Calculations on WTe2 (R3m) with rVV10 yield a calculated lowest direct bandgap of 0.996 eV.
With r2SCAN meta-GGA, we obtain for the (010) surface of HfNbO4 (Pmmn) (7.2 Å film) a calculated lowest direct bandgap of 0.192 eV.
Calculations on the (0001) surface plane of hexagonal Na3Bi (#194) (9.6 Å film) with HSE06 hybrid DFT yield a calculated lowest direct bandgap of 0.531 eV. In the lab, Na3Bi (6-layer polytype, P63/mmc) shows a band gap of 0.07 eV (film, 3 layers, 4.5 K, scanning tunnelling spectroscopy).
Calculations on the (10-10) surface plane of 4H-Ge (3.5 Å film, hydrogen-capped) with DFT (PBEsol) yield a calculated lowest direct bandgap of 1.575 eV.
Calculations on the (110) surface plane of ScInN2 (#123) (11.5 Å film) with HSE06 hybrid DFT (remark: doubtful: the step to a band edge, which was taken from another method's bands, may not hold here) yield a calculated lowest direct bandgap of 1.396 eV.
Calculations on the (11-20) surface plane of CuPt-ordered AlGaAs2 (6.1 Å film) with WC yield a calculated lowest direct bandgap of 0.492 eV.
With HSE06@PBE, we obtain for the (010) surface plane of Os2P2NCl (#7) (5.6 Å film) a calculated lowest direct bandgap of 1.193 eV.
Calculations on the (010) surface plane of Ga3AlAs4 (#8) (9.9 Å film) with DFT (PBE) yield a calculated lowest direct bandgap of 1.665 eV. As measured, Ga0.75Al0.25As (alloy, F-43m) has a band gap of 1.81 eV (film, 300 K, direct, reflectivity).
Calculations on polar orthorhombic HfO2 (#29) with HSE06@PBE yield a calculated lowest direct bandgap of 6.527 eV. Experiment gives HfO2 (phase not stated) a smallest direct gap of 5.9 eV.
With HSE06 hybrid DFT, we obtain for the (10-10) surface plane of wurtzite CdSe (15.2 Å film) a calculated lowest direct bandgap of 1.916 eV. In experiments on bulk CdSe (P63mc), the band gap is 1.74 eV (300 K).
With PBE0@PBE, we obtain for the (11-20) surface of Sr2F3Cl (R3m) (4.2 Å film) a calculated lowest direct bandgap of 7.252 eV.
With HSE06@PBE, we obtain for the (010) surface plane of diaspore (HAlO2) (#62) (5.7 Å film) a calculated lowest direct bandgap of 6.215 eV.